First-principles data

MgZn2Se3 (Cc) by Boltzmann equation in r²SCAN → anisotropy factor κ_lat(max)/κ_lat(min) at room temperature from the BTE with the r2SCAN meta-GGA 1.15, 300 K lattice thermal conductivity (LTC) in the lowest-κ direction from r2SCAN Boltzmann transport calculations 10.69 W/m·K, mean relative phonon linewidth at room temperature (BTE, r2SCAN) 0.85 %, average lattice thermal conductivity at room temperature (r2SCAN) 11.4 W/m·K [experimental value: MgZn2Se3 (alloy, P63mc): thermal conductivity 2.287 W/(m K) (295 K, photopyroelectric calorimetry)]
BaPt (P63/mmc), (11-24) surface by r²SCAN+rVV10 → surface energy γ 0.86 J/m²
Au3Rh3Sc2 (Pmmm, orthorhombic) by r²SCAN → bulk modulus B0 173 GPa
Be2Pd (Fddd, orthorhombic) by phonons alone in r²SCAN, at 300 K → r2SCAN electron mean free path at room temperature, including any spin-orbit correction 12.7 nm, resistivity due to electron-phonon scattering at room temperature 11.04 micro-ohm cm
L10 PdFe by r²SCAN → shear modulus G 72 GPa, E-modulus 192 GPa
InHgCuTe3 (C2221, orthorhombic), temperature: 300 by r²SCAN → four-phonon scattering rate of heat-carrying phonons normalized to their total rate at room temperature (Boltzmann equation, r2SCAN functional) 26.1 %, Λ at κ_cum/κL = 0.5 (r2SCAN phonon BTE, 300 K) 36.9 nm
Cd2GeTe4 (I-4, tetragonal) by r²SCAN+rVV10 → D_calc 5.84 g cm⁻³, energy above the lowest-energy combination of other phases 5 meV/atom, E_coh 2.70 eV/atom
Sb2Se3 (P21/c, monoclinic) by AMSET (on r²SCAN's bands) → electron drift mobility in the photodiode 52.4 cm²/Vs, photodiode hole mobility μh 36.9 cm²/Vs
ZnCu2SiSe2S2 (C2, monoclinic) by HSE06 → theoretical band gap 2.46 eV
Ta3TiN4 (Pm-3m, cubic) by G0W0 from r²SCAN → G0W0 quasiparticle lifetime of electrons 2 eV above the Fermi level 3.6 fs, inelastic mean free path (IMFP) of 2 eV electrons from G₀W₀ 1.4 nm, inelastic mean free path (IMFP) of 5 eV electrons from G₀W₀ 1.0 nm, τh at 2 eV (G₀W₀) 7.6 fs, inelastic mean free path (IMFP) of 2 eV holes from G₀W₀ 7.5 nm
Ti4Al (Imma), (121) surface by r²SCAN → work function Φ 3.99 eV
Cs6SiS4 (P63mc) by r²SCAN+rVV10 → shear modulus G 8 GPa, E-modulus 19 GPa
ScCe6O12 (R-3, rhombohedral), (21-31)-oriented surface by r²SCAN → work function Φ 3.36 eV
alpha-Sr3P2O8 (R-3m, rhombohedral) by r²SCAN → electronic part of the relative permittivity (εel) 2.96, lowest optical phonon frequency at Γ 65 1/cm, maximum zone-center phonon frequency with LO-TO splitting 1154 1/cm, mean wavenumber of the polar vibrational modes 89 1/cm
Sn3SrS4 (R-3m, rhombohedral) by r²SCAN+rVV10 → atomic volume 25.2 Å3/atom
Al2Y3 (P42/mnm, tetragonal) by r²SCAN → theoretical band gap 0.00 eV
Co2YB2 (I4/mmm, tetragonal), (116)-oriented surface, treated as non-magnetic by r²SCAN → work function Φ 3.68 eV
B-type Dy2O3 by r²SCAN+rVV10 → D_calc 9.12 g cm⁻³, energy above the lowest-energy combination of other phases 16 meV/atom [experimental value: Dy2O3 (Ia-3): density 8.16 g/cm³]
La2MgGeO6 (P21/c), temperature: 300 by r²SCAN → lattice thermal conductivity along the most conductive direction at room temperature (BTE, r2SCAN) 3.96 W/m·K, r2SCAN-BTE orientationally averaged lattice thermal conductivity at room temperature in the isotopically pure limit 3.57 W/m·K, four-phonon scattering rate of heat-carrying phonons normalized to their total rate at room temperature (Boltzmann equation, r2SCAN functional) 9.0 %, Λ at κ_cum/κL = 0.5 (r2SCAN phonon BTE, 300 K) 15.8 nm, phononic thermal conductivity κph parallel to the crystallographic a axis at room temperature from the BTE at the r2SCAN level 3.84 W/m·K, b-axis lattice thermal conductivity at room temperature from the Boltzmann transport equation with r2SCAN 3.96 W/m·K
Sn2Al2SrLi2 (R-3m, rhombohedral) by r²SCAN → net magnetic moment μ 0.00 μ_B/atom
GaZn2CuTe4 (I-42m, tetragonal), temperature: 300, mass of: Te, mass: 79.0 by Boltzmann equation in r²SCAN, with Te's mass set to 79 → r2SCAN Boltzmann-transport lattice thermal conductivity κ_lat at room temperature, averaged over x, y and z, with the mass of one element artificially changed 9.92 W/m·K, lattice thermal conductivity along the most conductive direction at room temperature (BTE, r2SCAN, atomic mass of one element changed) 10.15 W/m·K, κ_lat along the lowest-conductivity axis (T = 300 K, BTE, r²SCAN, mass of one atomic species changed) 9.80 W/m·K, ratio of maximum to minimum directional lattice thermal conductivity at room temperature from the Boltzmann transport equation with r2SCAN and an altered atomic mass for one element 1.04, direction-averaged κL at room temperature without isotope scattering (r2SCAN phonon BTE, modified atomic mass for one element) 10.10 W/m·K, average phonon linewidth-to-frequency ratio at room temperature from the r2SCAN Boltzmann transport equation with the mass of one element modified 1.37 %
Ti3Sn2O10 (P-421m) by HSE06 → theoretical direct band gap 3.54 eV, theoretical band gap in the presence of spin-orbit coupling 3.54 eV
Zn3Rb2S4 (Ibam, orthorhombic) by r²SCAN → D_calc 3.81 g cm⁻³, energy above the lowest-energy combination of other phases -25 meV/atom, E_coh 3.13 eV/atom
AlCa3Sb3 (Pnma, orthorhombic) by r²SCAN+rVV10 → theoretical Kane energy EP of the lowest direct interband transition 0.00 eV